* scheelite-type CaMoO4 (I4_1/a), S substituting for O, site fraction 1/16: GW (G0W0@r²SCAN) theoretical widest gap near the Fermi level 4.464 eV, theoretical gap between filled and empty levels 4.464 eV; vs experimental value: undoped CaMoO4 (tetragonal scheelite, I41/a): band gap = 3.79 eV (powder, UV-vis diffuse reflectance)
* SrHOI (P6_3mc), neutral native I interstitial, periodic cell with 32 atoms: DD-RSH-CAM theoretical widest gap near the Fermi level 3.332 eV, theoretical gap between filled and empty levels 2.589 eV, net spin moment of the cell 1 μB, largest spin moment on one atom 0.390 μB
* cation-ordered rock-salt Li3NbO4, Fe substituting for Nb, site fraction 1/4: HSE06 theoretical widest gap near the Fermi level 3.202 eV, theoretical gap between filled and empty levels 3.202 eV, net spin moment of the cell 3 μB, largest spin moment on one atom 2.610 μB
* InGa7P5As3 (Pm), neutral interstitial O atom, periodic cell with 32 atoms: r²SCAN+D4 theoretical widest gap near the Fermi level 1.464 eV, theoretical gap between filled and empty levels 1.464 eV
* MgZnSiO4 (C2/m), B substituting for Si, site fraction 1/4: Hartree-Fock (remark: doubtful) theoretical widest gap near the Fermi level 10.90 eV
* MgCd3S3Te (Cm), neutral Cd vacancy (site 5 of 6), 32-atom cell: r²SCAN theoretical widest gap near the Fermi level 1.406 eV, theoretical gap between filled and empty levels 0.000 eV
* CdZn7Se2Te6 (Pmm2): PBEsol0 theoretical widest gap near the Fermi level 2.410 eV, theoretical gap between filled and empty levels 2.410 eV
* PdPbF6 (R-3m): HSE06 theoretical widest gap near the Fermi level 3.268 eV, theoretical gap between filled and empty levels 3.268 eV
* BaZn2O3 (Immm), In substituting for Zn, doped with 25% indium: HSE06 theoretical widest gap near the Fermi level 2.064 eV, theoretical gap between filled and empty levels 0.000 eV
* Cs2SeS2 (Cmc2_1), neutral Cs vacancy (site 1 of 2), periodic cell with 40 atoms: HSE06 (remark: doubtful: the k-mesh, or the interpolation on it, may be too coarse) theoretical widest gap near the Fermi level 1.881 eV
* MgZrGe2O7 (C2), neutral native O interstitial, periodic cell with 33 atoms: HSE06 theoretical widest gap near the Fermi level 3.028 eV, theoretical gap between filled and empty levels 3.028 eV, net spin moment of the cell 2 μB, largest spin moment on one atom 1.424 μB
* MgZrN2 (Pnma), Li substituting for Mg, site fraction 1/8: PBEsol theoretical widest gap near the Fermi level 1.537 eV, theoretical gap between filled and empty levels 0.000 eV
* Cd4Se3Te (P-4m2), neutral Te vacancy, periodic cell with 32 atoms: DD-r²SCANH (remark: doubtful) theoretical widest gap near the Fermi level 1.825 eV, theoretical gap between filled and empty levels 1.825 eV
* Ti2SnO6 (P-31m): evGW0@r²SCAN theoretical widest gap near the Fermi level 3.810 eV, theoretical gap between filled and empty levels 3.810 eV
* Mg3Cd2Zn3O8 (Cm), neutral Zn vacancy (site 3 of 3), periodic cell with 32 atoms: HSE06 (remark: doubtful) theoretical widest gap near the Fermi level 1.055 eV
* Ti3Ni4As4 (I-42m): HSE06 theoretical widest gap near the Fermi level 1.107 eV, theoretical gap between filled and empty levels 1.107 eV
* Ag2HgI4 (P-42m), Cd substituting for Hg, doped with 25% cadmium: LDA theoretical widest gap near the Fermi level 1.048 eV, theoretical gap between filled and empty levels 1.048 eV; vs experimental value: Ag2HgI4 (I-4): band gap = 2.45 eV (nanostructure, diffuse reflectance)
* Ga3AlAs2Sb2 (Pm): PBE0-1/3 theoretical widest gap near the Fermi level 1.509 eV, theoretical gap between filled and empty levels 1.509 eV
* Ga4P3Sb (I-42m), Si substituting for P (site 2 of 2), site fraction 1/12: HSE06 theoretical widest gap near the Fermi level 0.843 eV, theoretical gap between filled and empty levels 0.000 eV, largest spin moment on one atom 0.147 μB
* Lu2TiSiO7 (Cm): vdW-DF-C09 theoretical widest gap near the Fermi level 4.249 eV, theoretical gap between filled and empty levels 4.249 eV
* KNa2Au3P2 (R-3m): mBJ theoretical widest gap near the Fermi level 1.027 eV, theoretical gap between filled and empty levels 1.027 eV
* GeSi7 (R3m), Sb substituting for Si (site 12 of 14), 1 in 42: HSE06 theoretical widest gap near the Fermi level 0.966 eV, theoretical gap between filled and empty levels 0.000 eV
* Sb3AsS6, Te substituting for S (site 4 of 6) in a sheet, 1 in 18: PBEsol theoretical widest gap near the Fermi level 0.964 eV, theoretical gap between filled and empty levels 0.964 eV
* 2H-WSe2: HSE06+D3(BJ) theoretical widest gap near the Fermi level 1.220 eV, theoretical gap between filled and empty levels 1.220 eV; vs experimental value: band gap = 1.2 eV (indirect)